3R-NbSe2 (R3m) (-1.5% biaxial strain in the (0001) plane) was studied in optB88-vdW, where its electronic DOS in a window of about ±0.2 eV centered on the Fermi energy equals 0.923 states/eV per atom, its ⟨v_F⟩ equals 2.325 10⁵ m/s, its energy difference ΔE with respect to the unstrained lattice equals 5.528 meV atom⁻¹ and its mean in-plane stress (negative in compression) equals -2.776 GPa. Within revPBE, tetragonal MnFePtNi9 (P4mm) (remark: doubtful: it includes the strain energy of another functional's geometry) is found to have an E_form of -0.09 eV/atom. Rb2V2OF10 (P2/c) was studied in PBE+U, where its net magnetic moment μ equals 0.00 μB per atom. sulvanite (Cu3VS4) was studied in DFT (PBE), where its E_form equals -0.62 eV/atom. orthorhombic cadmium germanium arsenide (Pmm2) was studied in DFT (PBEsol), where its mean atomic volume equals 25.2 A^3/atom. Within LDA+U, orthorhombic CSi2O6 (C222) (remark: doubtful) is found to have a hole conductivity effective mass (directional harmonic mean) of 2.215 m_e. tetragonal Li2MgZrO4 (I-4m2) (+1.6% uniaxial deformation along [001], cell otherwise fixed) was studied in DFT (PBEsol), where its min. optical phonon freq. at Γ (imag. as negative) equals -92.10 1/cm, its ε_∞ (isotropic average) equals 4.022, its n_∞ (orientational average) equals 2.006 and its linear birefringence (e-ray index minus o-ray index) equals 0.034. Within DFT (PBE), rhombohedral ordered In0.8Ga0.2Sb (R3m) (P = 3 GPa) is found to have a lattice parameter a of 4.531 Å, a cell length c of 55.57 Å, a D_calc of 5.737 g/cm³, an average distance from each atom to its closest neighbor of 2.756 Å, a smallest first-neighbour distance of antimony of 2.646 Å and a maximum distance from Sb to its first-shell neighbors of 2.811 Å. Within HSE06 hybrid DFT, Tl3CeF6 (Fm-3m) (at 2 GPa) is found to have a largest atomic spin magnetic moment of 0.901 μ_B. NbWS4 (P-6m2) (+1.6% biaxial strain in the (0001) plane, other dimensions held) was studied in GFN1-xTB (tight binding), where its electronic DOS in a window of about ±0.2 eV centered on the Fermi energy equals 0.774 states/eV per atom, its energy difference ΔE with respect to the unstrained lattice equals 5.413 meV atom⁻¹ and its mean in-plane stress (negative in compression) equals 2.935 GPa. Within DFT (PBE), 2H delafossite copper gallium oxide ((0001) plane strained biaxially by -0.8%) is found to have a calculated direct band gap of 1.489 eV. As measured, unstrained CuGaO2 (Pna21) has a band gap of 1.47 eV (powder, diffuse reflectance absorption edge). Within DFT (PBE), orthorhombic GeAs2STe3 (Imm2) (P = 3 GPa) is found to have a lattice parameter a of 5.614 Å, a lattice parameter b of 5.632 Å, a cell length c of 11.48 Å, a D_calc of 5.833 g/cm³, an average distance from each atom to its closest neighbor of 2.568 Å and a smallest first-neighbour distance of sulfur of 2.346 Å. PbLi6Sc (R-3m) was studied in PET-OMat-S (machine-learned potential), where its bulk modulus B equals 23 GPa. Within DFT (PBE), Nd2NiO4 (I4/mmm) (at 6 GPa) (remark: not the ground state) is found to have a net magnetic moment μ of 0.98 μB per atom. cubic Ag2O (Pn-3m) (+0.8% biaxial strain in the (110) plane) was studied in revPBE+D3(BJ) (remark: doubtful: the gap is so narrow that the bands may be crossed or inverted), where its calculated direct band gap equals 0.062 eV. When unstrained Ag2O (Pn-3m) is measured, the band gap is 1.2 eV (approximate value). Within PET-OMat-S+D3(BJ) (machine-learned potential), 1T-HfS2 (P-3m1) (+2.25% shear strain between [1-100] and [0001]) is found to have an energy difference ΔE with respect to the unstrained lattice of 0.413 meV atom⁻¹ and a shear stress of 0.264 GPa. Within HSE06@PBE, Ru4Ge3C (R3) (+1.5% uniaxial strain along [0001]) (remark: doubtful: the step to a band edge, which was taken from another method's bands, may not hold here) is found to have a calculated band-gap energy of 0.41 eV. tetragonal aluminum arsenate (P-42_1m) was studied in DFT (PBEsol), where its calculated direct band gap equals 1.829 eV. C11b HfPd2 was studied in r2SCAN meta-GGA (remark: without LO-TO splitting), where its top zone-centre optical mode equals 192 1/cm. Within PET-MAD-S 1.6 (machine-learned potential), tetragonal Co2HfSi2 (I4/mmm) (P = 12 GPa) is found to have a mean atomic volume of 12.4 A^3/atom. cubic Mg2AgCd (Fm-3m) (P = 2 GPa) was studied in WC (remark: without LO-TO splitting), where its top zone-centre optical mode equals 255 1/cm. 2H-WTe2 (P63/mmc) was studied in GW (G0W0@LDA), where its calculated band-gap energy equals 1.12 eV. When WTe2 (1T' monolayer, Pmn21) is measured, the band gap is 0.06 eV (monolayer, film, doped, ARPES). Within revTPSS, Ti2NbVSi4 (Pmmm) is found to have a mean atomic volume of 14.2 A^3/atom. monoclinic ordered W0.5Mo0.5O3 (Pm) was studied in GW (G0W0@PBE), where its calculated direct band gap equals 3.684 eV.